Task: estimate the MACE-MPA-0+D3(BJ) (machine-learned potential) result for wolframite-type magnesium tungstate (-1% isotropic strain within the (010) plane).
Answer: volume 11.1 Å^3/atom
Experimentally, unstrained MgWO4 (P2/c) has a volume of 11.00 Å³/atom (diffraction).

Task: estimate the r2SCAN result for TiVCd [I4mm, No. 107] (remark: doubtful: it includes the strain energy of another functional's geometry).
Answer: heat of formation 0.11 eV atom⁻¹

Task: estimate the PBEsol result for rocksalt yttrium nitride.
Answer: GH 128.9 GPa, Young's modulus (Voigt–Reuss–Hill average) 309.0 GPa, C11 348.5 GPa, C12 82.29 GPa, C44 126.1 GPa and ν (Hill average) 0.199

Task: estimate the r2SCAN result for Ga₂BP₃ [Imm2, No. 44] (under an applied pressure of 5 GPa).
Answer: effective mass of electrons 0.33 m_0

Q: What does LDA give for W₄SSe₇ [Pm, No. 6] (shear strain of +1.2% between the [010] and [001] directions)?
A: The harmonic mean of the directional hole effective masses is 0.824 m_0.

Task: estimate the PBE result for CaNi2Se4 [Fd-3m].
Answer: magnetic moment 0.24 μ_B/atom

Task: estimate the PW91 result for pyrite iridium oxide (+2% isotropic strain within the (111) plane).
Answer: volume 10.2 Å^3/atom
Experiment gives unstrained IrO2 (P42/mnm) a volume of 10.68 Å³/atom (diffraction).

Q: What does PBEsol give for HfZr₂TiO₈ [Pm, No. 6] ((001) biaxial strain, ε∥ = +2.4%, ε⊥ = 0)?
A: The E_strain is 11.50 meV per atom and the mean in-plane stress σ∥ (positive = tensile) is 6.842 GPa.

Q: What does PBEsol give for tantala [Cmmm, No. 65] (+1% isotropic strain within the (100) plane)?
A: The volume is 14.0 Å^3/atom.
In the lab, unstrained Ta2O5 (Pmmm) shows a volume of 12.73 Å³/atom (diffraction).

Task: estimate the LDA result for Al₄TeSeS₂ [P3m1, No. 156].
Answer: volume 23.7 Å^3/atom

Q: What does LDA give for Pb₂TiSnO₆ [Pmm2, No. 25] (shear strain of +3.38% between the [100] and [001] directions)?
A: The harmonic mean of the directional hole effective masses is 0.557 m_0.

Task: estimate the PBE result for Ca₂CuFeO₄ [P4/mmm, No. 123].
Answer: computed energy band gap 0.00 eV

Q: What does PBEsol give for Co₂Ni₃Si₁₀ [Immm, No. 71]?
A: The heat of formation is -0.54 eV atom⁻¹.

Q: What does PBEsol give for Mn₃Fe₃Sn₂N₂ [P4̄m2, No. 115] ((100) biaxial strain, ε∥ = +1.6%, ε⊥ = 0)?
A: The magnetic moment is 1.21 μ_B/atom.

Task: estimate the RPBE result for iron monoaluminide [Pm3̄m, No. 221] (+1% [001] uniaxial strain).
Answer: magnetic moment 0.37 μ_B/atom

Task: estimate the GW (G0W0 from PBEsol) result for silicon diselenide [P3₁21, No. 152] (-1% isotropic strain within the (0001) plane).
Answer: computed energy band gap 2.18 eV
When unstrained SiSe2 (phase not stated) is measured, the band gap is 2.4 eV.